Simulation summary

Within CHGNet 0.3.0 (machine-learned potential), SrMn2F6 (C2/m) (remark: not the ground state) is found to have a G_VRH of 15.03 GPa, a VRH-averaged elastic modulus E of 39.97 GPa, a Poisson's ratio (Voigt–Reuss–Hill average) of 0.330, a speed of sound (longitudinal, polycrystalline) of 4.124 km/s, a transverse acoustic velocity vT in polycrystalline form of 2.079 km/s and a Debye temperature ΘD from the average sound velocity of 272.5 K. aluminium arsenide (AlAs) was studied in HSE06, where its calculated largest energy gap near the Fermi level equals 2.172 eV and its calculated highest occupied to lowest unoccupied eigenvalue gap equals 2.172 eV. In the lab, it shows a band gap of 2.16 eV. Within PBEsol, Cs2AgBi (Cmcm) is found to have a cell volume per atom of 42 A^3/atom. Within HISS, the neutral point defect V_Mg (next to 10 Mg, 1 Si and 1 Zn) in Mg14ZnSi (P-6m2) (periodic cell with 32 atoms) is found to have an electronic DOS in a window of about ±0.4 eV centered on the Fermi energy of 0.333 states/eV per atom. Within mBEEF, RaMnTeO6 (P312) is found to have a largest local magnetic moment (spin contribution) of 2.800 Bohr magnetons. The neutral point defect Ti_W in Zr3TiWSi3 (P-6c2) (periodic cell with 32 atoms) was studied in OFR2, where its electronic DOS in a window of about ±0.4 eV centered on the Fermi energy equals 0.576 states/eV per atom. The point defect Pb_Ag (site 1 of 2) in Ag3PSe4 (I-42m) (1 out of 12) was studied in HSE06, where its calculated largest energy gap near the Fermi level equals 0.736 eV and its calculated highest occupied to lowest unoccupied eigenvalue gap equals 0.000 eV. Within r2SCAN, the point defect Al_B in YRh3B2 (P6/mmm) (1 out of 12) is found to have an a-axis lattice constant of 5.390 Å, a cell length c of 3.183 Å, an average nearest-neighbor distance at the 6-coordinate dopant site of 2.470 Å and a relative change in volume per atom of 2.057 %.